DFT results

| Formula | Symmetry | Case | Method | Result | measured |
|---|---|---|---|---|---|
| Ga4Al5BiSb6As2 | P1 | - | r²SCANh | theoretical energy gap including spin-orbit interaction 1.31 eV; formation energy with respect to competing phases 36 meV per atom | - |
| Ge2Si2BrCl | P-3m1 | temperature: 300, bands: hse06, carriers: electrons, doping: 19 | derived from HSE06 and from r²SCAN's bands fitted to HSE06's (with spin-orbit coupling) | theoretical energy gap including spin-orbit interaction 1.23 eV | - |
| Na6Cu3ZrTi2O12 | C2/m | - | r2SCAN | theoretical energy gap including spin-orbit interaction 1.34 eV | - |
| Li5Sc4MoIr4AuSn5 | I-4 | - | r²SCANh | theoretical energy gap including spin-orbit interaction 1.20 eV; density 9.41 g/cm^3; formation energy with respect to competing phases -32 meV per atom | - |
| Cu2CdP8 | P21/c | temperature: 300, carriers: holes, doping: 19 | r²SCAN's bands with HSE06's correction to the gap (with spin-orbit coupling) | theoretical energy gap including spin-orbit interaction 1.29 eV | - |
| monoclinic Bi3FeMo2O12 | - | - | r²SCAN+U | theoretical energy gap including spin-orbit interaction 2.61 eV | - |
| zinc-blende GaP | F-43m | temperature: 300, bands: hse06, carriers: holes, doping: 19 | derived from HSE06 and from r²SCAN's bands fitted to HSE06's (with spin-orbit coupling) | theoretical energy gap including spin-orbit interaction 2.23 eV | band gap = 2.3 eV (p-type) |
| MgCd5Si6P12 | P1 | - | HSEsol | theoretical energy gap including spin-orbit interaction 2.29 eV; density 3.75 g/cm^3; formation energy with respect to competing phases 2 meV per atom | - |
| MoTe2 | R-3m | temperature: 600, carriers: electrons, doping: 19 | r²SCAN's bands with HSE06's correction to the gap (with spin-orbit coupling) | theoretical energy gap including spin-orbit interaction 1.24 eV | MoTe2 (P63/mmc): band gap = 0.85 eV (ionic gate spectroscopy) |
| InS | P6_3/mmc | gap: HSE06, wavelength: 589, thickness: 500 | HSE06 (with r²SCAN's spin-orbit coupling added) | theoretical energy gap including spin-orbit interaction 1.63 eV; theoretical difference between the minimum direct and fundamental band gaps including spin–orbit coupling 0.00 eV | InS (orthorhombic, Pnnm): band gap = 1.9 eV |
| ilmenite-type ZnGeO3 | R-3 | temperature: 300, bands: hse06, carriers: electrons, doping: 19 | derived from HSE06 and from r²SCAN's bands fitted to HSE06's (with spin-orbit coupling) | theoretical energy gap including spin-orbit interaction 4.42 eV | - |
| YZr9O20 | P1 | - | HSE06 | theoretical energy gap including spin-orbit interaction 2.19 eV | - |
| Li5Sc4TiIr4InSn5 | I-4 | - | r²SCANh | theoretical energy gap including spin-orbit interaction 1.30 eV; density 8.49 g/cm^3; formation energy with respect to competing phases 1 meV per atom | - |
| La6Y5ScO18 | P2_1/c | - | HSE06 | theoretical energy gap including spin-orbit interaction 6.11 eV | - |
| Al8Hf3N12 | P31m | - | HSE06 | theoretical energy gap including spin-orbit interaction 2.72 eV | - |
| Ba3SrZr4O12 | P4_2/nmc | - | HSE06 | theoretical energy gap including spin-orbit interaction 4.84 eV | - |